Simulation summary

| crystal | symmetry | system | theory | remark | ionization energy [eV] | experiment |
|---|---|---|---|---|---|---|
| germanium monosulfide | R3m | (11-20) surface plane, 22.6 Å thick film | LAK | - | 4.53 | GeS (orthorhombic (GeS-type, Pnma)): ionisation energy 5.7 eV (photoemission) |
| Na2Li2TeSe | R3m | (11-20) surface, 4.7 Å film | r2SCAN+D3(BJ) | - | 4.55 | - |
| CsCl-type potassium iodide | - | (110) surface plane, 12.3 Å thick film | r2SCAN+D4 | - | 5.29 | KI (Fm-3m): ionisation energy 7.19 eV (photoelectric threshold) |
| In2CS | R3m | (11-20) surface plane, 11.5 Å thick film | LDA | - | 5.05 | - |
| MgAl2H8 | - | Pb substituting for Al in a sheet, 1 in 8 | HSE06 | doubtful | 4.66 | - |
| MoSeTe | P-3m1 | two-dimensional (2D) nanosheet, layer count 1 | PBE+SOC | doubtful | 4.65 | - |
| 3R-molybdenum disulfide | R3m | two-dimensional (2D) nanosheet, thickness of 3 layers | LDA | doubtful | 5.40 | MoS2 (2H monolayer, P63/mmc): ionisation energy 6.02 eV (monolayer, UPS) |
| wurtzite MgSe | P63mc | (11-20) surface, 6.3 Å film | optB88-vdW | - | 6.22 | - |
| Pb3S2Se | Immm | (001) surface plane, 12.7 Å thick film | LDA | - | 4.54 | - |
| pyrite-type tin dioxide | - | (001) surface plane, 5.1 Å thick film | RPBE | - | 7.15 | SnO2 (P42/mnm): ionisation energy 8.6 eV |
| GaS | R-3m | sheet, 2 layers | PBE+D3(BJ) | - | 5.95 | GaS (P63/mmc): ionisation energy 6.5 eV (ultraviolet photoemission in ultrahigh vacuum) |
| ordered MgS0.5Se0.5 | P3m1 | (11-20) surface plane, 6.2 Å thick film | PBE | - | 6.00 | - |
| α-bismuth oxide | P21/c | (010) surface plane, 12.1 Å thick film | rSCAN | - | 5.28 | - |
| chalcopyrite AgInSe2 | I-42d | (110) surface, 12.9 Å film | PBE | - | 5.56 | - |
| aluminum tantalate | C2/m | (110) surface plane, 10.9 Å thick film | PBE0@PBE | - | 8.63 | - |
| Sn2SeTe | C2/m | sheet, 2 layers | HSE06@PBE | - | 4.40 | - |
| zinc blende Si0.5Ge0.5 | F-43m | (110) surface plane, film thickness: 9.8 Å, termination: H | r2SCAN | - | 4.67 | - |
| Ga2AsI | Cm | two-dimensional (2D) nanosheet, layer count 1 | r2SCAN | doubtful | 4.58 | - |
| TiSnPtSe6 | Cm | sheet, 3 layers | LDA | - | 5.61 | - |
| RbCuBr3 | Pbcn | (010) surface, 6.1 Å film | r2SCAN | not the ground state | 5.32 | - |
| rutile germanium dioxide | P42/mnm | (100) surface plane, 8.9 Å thick film | LDA | - | 8.65 | - |
| TiGe2O6 | C2 | (001) surface plane, 11.6 Å thick film | LDA | doubtful: the cells may differ in a second way, such as a distortion that only some of them made, so their differences needn't come from the stated change | 8.63 | - |
| wurtzite aluminum phosphide | P63mc | (10-10) surface plane, 10.0 Å thick film | PBEsol | - | 5.72 | - |
| rock salt lead selenide | - | (001) surface plane, 18.6 Å thick film | HSE06@PBE | - | 4.78 | - |
| dicalcium germanide | Pnma | (010) surface plane, 7.2 Å thick film | LDA | - | 2.71 | - |
| ordered In0.5Ga0.5N | P3m1 | (11-20) surface plane, 10.1 Å thick film | r2SCAN+D4 | - | 5.54 | - |
| GaAlSb2 | Pmc21 | (010) surface, 22.7 Å film | PBE+D3(BJ) | - | 4.46 | - |
| gallium selenide | P-6m2 | two-dimensional (2D) nanosheet, thickness of 4 layers | PBEsol+D3(BJ) | - | 5.00 | GaSe (P-6m2): ionisation energy 5.4 eV (ultraviolet photoemission in ultrahigh vacuum) |
| SiH | P-3m1 | two-dimensional (2D) nanosheet, layer count 1 | LDA | - | 5.23 | - |
| BeZn2S2Se | Imm2 | (010) surface plane, 16.7 Å thick film | revPBE+D3(BJ) | - | 5.69 | - |
| indium monotelluride | P63/mmc | two-dimensional (2D) nanosheet, thickness of 3 layers | HSE06 | - | 5.21 | - |
| ordered InP0.8As0.2 | R3m | (11-20) surface plane, 6.4 Å thick film | PBE | - | 5.16 | - |